First-principles data

Compound; Symmetry; System; Method; Remark; Result; lab value
B7N6P; I-4m2, no. 119; biaxially strained by +2.25% in the (001) plane; LDA; -; theoretical smallest direct gap 1.155 eV; -
Ca3Mn4Si4; I-43m, no. 217; -; PBE; -; lattice constant a 7.356 Å; -
NaCuSe; P4/nmm; +2.4% uniaxial strain along [110], other dimensions held; RPBE; -; lowest optical phonon at the zone centre (negative if imaginary) 45.07 cm⁻¹; -
SbVC2; R3m; -; r2SCAN+rVV10; -; volume 16.7 Å³ per atom; -
GeSi2; C2/m, no. 12; biaxially strained by +3% in the (001) plane; HSE06; -; theoretical band gap 0.66 eV; -
Ga2Al3P3As2; Cm, no. 8; biaxially strained by -3% in the (100) plane; PBE; -; "hole mass (harmonic mean over directions) 0.249 m_e; energy relative to the unstrained cell 20.18 meV/atom; mean in-plane stress, positive in tension -5.000 GPa"; -
NbMo2ReS8; P-6m2, no. 187; -; PBEsol; -; "density of states within about 0.4 eV of the Fermi level 0.403 states/eV per atom; largest spin moment on one atom 0.000 μB"; -
Y2O3; R-3c, no. 167; biaxially strained by -2.4% in the (11-20) plane; PBE; -; "lattice constant a 5.729 Å; lattice constant c 14.82 Å; density 5.229 g/cm³; mean distance to the nearest neighbour 2.217 Å; shortest distance from O to its first shell of neighbours 2.216 Å; longest distance from O to its first shell of neighbours 2.360 Å"; unstrained Y2O3 (bcc, Ia-3): density = 5.03 g/cm³
YPbPS; P4/mmm, no. 123; -; PBE; -; "density of states within about 0.2 eV of the Fermi level 0.057 states/eV per atom; shear modulus (Hill average) 41.30 GPa; Young's modulus (Hill average) 103.5 GPa; elastic constant C11 130.7 GPa; elastic constant C12 64.28 GPa; elastic constant C13 21.17 GPa"; -
Hf2TiSiO8; I-4m2, no. 119; under +1.2% shear between [110] and [001]; HSE06; -; theoretical band gap 5.55 eV; -
Ti3Nb2N5; R-3m, no. 166; -; LDA; -; formation energy -1.89 eV per atom; -
IrCoNiSi6; P3m1, no. 156; pressure: 4.5 GPa; PBEsol; -; volume 13.2 Å³ per atom; -
Ta3NbP4; Pmmm, no. 47; -; LDA; doubtful: it includes the strain energy of another functional's geometry; formation energy -0.55 eV per atom; -
orthorhombic MgGeN2; Pna21; -1.5% biaxial strain in the (001) plane; PBEsol+D3; -; mean electron effective mass 0.24 electron masses; -
PtSe2; -; 2D form; PBE; -; ionization potential 5.72 eV; -
GeBi4Te7; P-3m1, no. 164; biaxially strained by +1% in the (0001) plane; HSE06@PBE; doubtful: the step to a band edge, which was taken from another method's bands, may not hold here; theoretical band gap 0.57 eV; unstrained GeBi4Te7 (P-3m1): band gap = 0.21 eV (electrical resistivity)
LaHg; Pm-3m, no. 221; lattice fixed to that of LaZn; r²SCAN; -; theoretical band gap 0.00 eV; -
3C-SiC; -; uniaxially strained by +1.2% along [001]; GFN1-xTB (tight binding); -; theoretical smallest direct gap 3.820 eV; unstrained SiC (cubic, F-43m): smallest direct gap = 6.0 eV (300 K)
Ni4GeSi3; R3, no. 146; biaxially strained by -1.2% in the (0001) plane; PET-OMat-S (machine-learned potential); -; volume 11.8 Å³ per atom; -
Cu3Co2Ni; P4/mmm; -; SevenNet-l3i5 (machine-learned potential); -; volume 11.4 Å³ per atom; -
Be2Ge; Fm-3m; +2.25% biaxial strain in the (110) plane; PBEsol; -; lowest optical phonon at the zone centre (negative if imaginary) 331.5 cm⁻¹; -
rock-salt ZrN; -; -; r²SCAN; -; "elastic constant C44 130.3 GPa; Poisson's ratio (Hill average) 0.246; longitudinal speed of sound in a polycrystal 8.133 km/s; transverse speed of sound in a polycrystal 4.721 km/s; elastic Debye temperature 680.2 K"; C44 = 138 GPa (295 K, neutron scattering), Poisson's ratio = 0.25, Debye temperature = 515 K (calorimetric)
LaCu4Ni; Cmmm; -1% biaxial strain in the (001) plane; PBEsol; -; "density of states within about 0.2 eV of the Fermi level 0.538 states/eV per atom; energy relative to the unstrained cell 1.996 meV/atom; mean in-plane stress, positive in tension -2.068 GPa"; -
Sc2Se2Te; -; sheet, on the lattice of Ga2Se2Te; RPBE; -; electron affinity 4.51 eV; -
HfPtSe4; P2/m, no. 10; biaxially strained by +2.4% in the (100) plane, cell otherwise fixed; PBE+D3(BJ); -; "mean distance to the nearest neighbour 2.586 Å; shortest distance from Se to its first shell of neighbours 2.560 Å; longest distance from Se to its first shell of neighbours 2.691 Å"; -
SnC3O8; C2/m, no. 12; -; PBEsol; -; mean electron effective mass 0.41 electron masses; -
Na3Cu3NAs; Pmmm; -; PET-OMAD-S (machine-learned potential); -; lowest optical phonon at the zone centre (negative if imaginary) -306.1 cm⁻¹; -
Sc2Te3; -; 2D form; PBEsol; -; mean in-plane Young's modulus of the sheet 65.25 N/m; -
La2IrAuSi2; Imm2, no. 44; -; PBEsol; -; density of states within about 0.2 eV of the Fermi level 0.655 states/eV per atom; -
SrCaRu2O6; I-42m, no. 121; -; LAK; -; "density of states within about 0.2 eV of the Fermi level 0.260 states/eV per atom; spin polarisation near the Fermi level -99.40 %; largest spin moment on one atom 1.401 μB"; -
Zr6CP5; C2/m, no. 12; -; rSCAN; -; density of states within about 0.4 eV of the Fermi level 0.331 states/eV per atom; -
marcasite-type FeSe2; Pnnm, no. 58; -; LDA; -; "shear modulus (Hill average) 108.8 GPa; Young's modulus (Hill average) 261.1 GPa; Poisson's ratio (Hill average) 0.200; longitudinal speed of sound in a polycrystal 6.205 km/s; transverse speed of sound in a polycrystal 3.801 km/s"; -